Mn4GaC2As in P-6m2, #187, at 3 GPa by SCAN → density of states within about 0.2 eV of the Fermi energy 0.399 states/eV per atom, electron spin polarization in an energy window around E_F -32.60 %, highest spin magnetic moment among all atomic sites 2.373 μB
MgCo2BiO6 in R3, #146, at 8 GPa by PBEsol → computed energy band gap 0.00 eV
CdTeSe2 in C2/m by r²SCAN+D3(BJ) → density of states within about 0.2 eV of the Fermi energy 0.102 states/eV per atom, shear modulus (VRH average) 22.53 GPa, isotropic Young's modulus in the Voigt–Reuss–Hill (VRH) scheme 59.39 GPa, polycrystalline Poisson's ratio ν (Hill average) 0.318, longitudinal sound speed in the polycrystalline material 3.642 km/s, v_t (polycrystal) 1.881 km/s
Bi3Se3O2 in I4/mmm, #139, at 4 GPa by SevenNet-0+D3(BJ) (machine-learned potential) → V/N 21.3 Å³/atom
Cs2NaAgF6 in Fm-3m, #225 by SevenNet-0 (machine-learned potential) → shear modulus (VRH average) 14.71 GPa, isotropic Young's modulus in the Voigt–Reuss–Hill (VRH) scheme 37.62 GPa, c11 45.52 GPa, c12 19.68 GPa, c44 16.04 GPa, polycrystalline Poisson's ratio ν (Hill average) 0.278
PdCu8 in I4/mmm, #139, +2.4% uniaxial strain along [001] by r2SCAN → lattice parameter a 7.608 Å, lattice parameter c 3.720 Å, mass density 9.482 g/cm^3, mean nearest-neighbor separation 2.499 Å, shortest Pd–neighbor distance in the first coordination shell 2.569 Å, longest Pd bond length in the first coordination shell 2.611 Å
Mg4Sc6HfZr in I4/mmm, +1% biaxial strain in the (001) plane by r2SCAN → strain along the (001) plane normal -1.415 %
ordered GeS0.2Te0.8 in R-3m, #166 by MACE-MPA-0 (machine-learned potential) → shear modulus (VRH average) 31.40 GPa, isotropic Young's modulus in the Voigt–Reuss–Hill (VRH) scheme 78.31 GPa, c11 91.50 GPa, c12 26.52 GPa, c13 39.13 GPa, c33 72.09 GPa
Nb3Ru2Mo4 in P-3m1 by LDA (VWN) (remark: doubtful) → density of states within about 0.2 eV of the Fermi energy 1.029 states/eV per atom
YCu2Sn2 in P4/nmm, #129, -1% biaxial strain in the (001) plane by PBEsol → computed energy band gap 0.00 eV
Ge6SiC in P3m1, #156, -3.6% biaxial strain in the (0001) plane by r2SCAN → strain along the (0001) plane normal 1.298 %
alpha-gallium sesquioxide in R-3c, #167 by AK13 → computed smallest direct gap 4.041 eV; vs lab value: smallest direct gap 5.3 eV (α (corundum))
In3GaSe3S in Cm, #8, +1% biaxial strain in the (100) plane by r²SCAN+D3(BJ) → direction-averaged hole mass m_h (harmonic mean) 0.244 m0, total energy per atom referenced to zero strain 1.545 meV/atom, average in-plane stress (tensile positive) 0.933 GPa
ZrIr7 in Fm-3m, #225 by HSE06 → V/N 14.6 Å³/atom
Mn2CoNi9 in P4/mmm by MACE-MPA-0 (machine-learned potential) → V/N 11.3 Å³/atom
foordite tin niobate, -1.2% uniaxial strain along [100] by r2SCAN → V/N 12.9 Å³/atom; vs lab value: unstrained SnNb2O6 (C2/c): volume 12.87 Å³/atom (diffraction)
Be4ZnTe5 in I-4m2, #119 by r2SCAN → strong-absorption onset (α = 10 μm⁻¹) 3.649 eV, 589 nm reflectivity 23.46 %, real refractive index (589 nm) 2.878, extinction coefficient κ (λ = 589 nm) 0.000, real refractive index (193 nm) 1.710, extinction coefficient κ (λ = 193 nm) 3.001
SrCaSb in I4/mmm, #139 by PET-MAD-S 1.6 (machine-learned potential) → ΔH_f -1.12 eV/atom
C4H12F4O2S2Pb2 in P-1, #2, at 4.5 GPa by r²SCAN+rVV10 → direction-averaged hole mass m_h (harmonic mean) 3.138 m0
Ba2SrCaS4 in Imma by mBEEF → computed energy band gap 2.92 eV
Ti2Mo2SSe7 in P3m1, #156 by r²SCAN+D3(BJ) → V/N 20.9 Å³/atom
Mg2Cd2SSe3 in P3m1 by HSE12 → computed smallest direct gap 2.593 eV
YTaIr2Sb2 in Pmn21 by r²SCAN+rVV10 (remark: doubtful: it includes the strain energy of another functional's geometry) → ΔH_f -0.88 eV/atom
Hf3Nb3Ge2Si in P-62m by mBEEF → computed energy band gap 0.00 eV